DFT results

When Ba$_{2}$Zn$_{2}$SiSn (#187) is calculated with MACE-MPA-0 (machine-learned potential), the bulk modulus B$_{0}$ is 39 GPa.
When TiCoCuGa (#216) (at 4 GPa) is calculated with PET-OMat-S (machine-learned potential) (remark: without LO-TO splitting), the ω$_{max}$(Γ) is 263 1/cm.
When MgHg2Cd2S5 (Imm2) (on the lattice of MgHg2Zn2S5) is calculated with PET-OMAD-S (machine-learned potential), the lowest zone-centre optic mode frequency (negative when imaginary) is -25.18 1/cm.
We ran EAM (force field) on D022 tantalum trialuminide (+2% biaxial strain in the (001) plane) and found that its lowest zone-centre optic mode frequency (negative when imaginary) is 119.2 1/cm.
We ran DD-r2SCANH on Y$_{4}$Te$_{3}$SeS$_{3}$ (#5) and found that its calculated lowest direct bandgap is 2.470 eV.
We ran r2SCAN on RbKAuSb (P21/m) and found that its lowest zone-centre optic mode frequency (negative when imaginary) is 35.00 1/cm.
When ordered Ba$_{0.5}$Ca$_{0.5}$ (#227) is calculated with PBEsol (remark: doubtful), the DOS within ~0.2 eV of E$_{F}$ is 1.418 states/eV per atom and the avg. Fermi velocity v$_{F}$ is 1.898 10⁵ m/s.
We ran HLE16 on ordered AgI$_{0.75}$Cl$_{0.25}$ (#221) and found that its mean high-frequency relative permittivity is 4.413, its directionally averaged long-wavelength refractive index is 2.101 and its n$_{e}$ − n$_{o}$ is 0.000.
We ran rev-vdW-DF2 on MgPt$_{2}$Si$_{2}$ (#12) and found that its DOS within ~0.2 eV of E$_{F}$ is 0.290 states/eV per atom.
We ran PBEsol on Al$_{6}$PAs$_{5}$ (#156) and found that its CBM effective mass is 0.41 m₀.
When CaAu$_{2}$Ge$_{2}$ (#139) is calculated with HISS, the DOS within ~0.2 eV of E$_{F}$ is 0.245 states/eV per atom.
When Nb$_{2}$V$_{3}$Ni (#166) is calculated with PET-OMat-S (machine-learned potential), the V/N is 15 Å³ per atom.
When Na$_{2}$AuH$_{5}$ (#107) is calculated with PBEsol, the E$_{f}$ is -0.1 eV/atom.
We ran HSE06 on MnCoF$_{6}$ (#148) (remark: not the ground state; without LO-TO splitting) and found that its ω$_{max}$(Γ) is 629 1/cm.
We ran rSCAN on VNi$_{2}$Sn (#225) (on the lattice of NbNi2Sn) and found that its DOS within ~0.2 eV of E$_{F}$ is 1.062 states/eV per atom, its avg. Fermi velocity v$_{F}$ is 2.298 10⁵ m/s, its spin polarisation of the electronic states near the Fermi level is 41.75 % and its largest atomic spin magnetic moment is 1.953 μ_B.
We ran SCAN on Ba2LaFeO6 (Fm-3m) (remark: not the ground state) and found that its net magnetization is 0.3 μB/atom.
When SnFBr (#12) (at 2 GPa) is calculated with LDA, the V/N is 19 Å³ per atom.
We ran r2SCAN on BaMgAsH (P3m1) and found that its hole effective mass (harmonic mean over directions) is 0.607 m₀.
When La$_{2}$InSi$_{2}$ (#71) is calculated with r2SCAN, the E$_{f}$ is -0.7 eV/atom.
We ran r2SCAN on K$_{3}$BiSe$_{4}$ (#65) and found that its E$_{f}$ is -0.8 eV/atom.
When Hf2CuAs4 (P-4m2) is calculated with MACE-MPA-0 (machine-learned potential), the E$_{f}$ is -0.6 eV/atom.
We ran PBEsol on TaMo$_{5}$ (#10) (-1% uniaxial strain along [100]) (remark: doubtful: it relaxed to a cell whose proportions differ from the given one's by over 8%) and found that its lowest zone-centre optic mode frequency (negative when imaginary) is 160.1 1/cm.
As measured, BaS3 (P21212) has a volume of 24.16 Å³/atom (diffraction). We ran PBEsol on barium trisulfide (#41) and found that its V/N is 27 Å³ per atom.
We ran PET-OMat-S (machine-learned potential) on CGe$_{5}$Si$_{2}$ (#156) and found that its V/N is 20 Å³ per atom.
We ran PET-OMAD-S (machine-learned potential) on WTa3C4 (Amm2) and found that its lowest zone-centre optic mode frequency (negative when imaginary) is 79.27 1/cm.
When KAg$_{3}$SnSe$_{4}$ (#215) is calculated with GAM, the hole effective mass (harmonic mean over directions) is 0.923 m₀, the G$_{VRH}$ is 2.37 GPa, the Young's modulus E in the Hill approximation is 6.78 GPa, the C$_{11}$ is 21.15 GPa and the C$_{12}$ is 13.01 GPa.
We ran PBEsol on Ag$_{2}$GaAlS$_{4}$ (#82) and found that its V/N is 21 Å³ per atom.
When VZn$_{2}$Ga (#123) is calculated with BLYP, the E$_{f}$ is -0.2 eV/atom.
We ran r2SCANh on SrCaSc4O8 (F-43m) (+1.5% biaxial strain in the (110) plane) and found that its calculated lowest direct bandgap is 5.370 eV.
We ran PBEsol on AgScMnCl$_{6}$ (#149) (on the lattice of KScMnCl6) and found that its largest atomic spin magnetic moment is 4.465 μ_B.
When B$_{3}$N$_{2}$As (#119) (+2.25% uniaxial strain along [110]) is calculated with r2SCAN, the V/N is 8 Å³ per atom.
We ran PBEsol on BaYAuTe$_{3}$ (#63) and found that its bulk modulus B$_{0}$ is 41 GPa.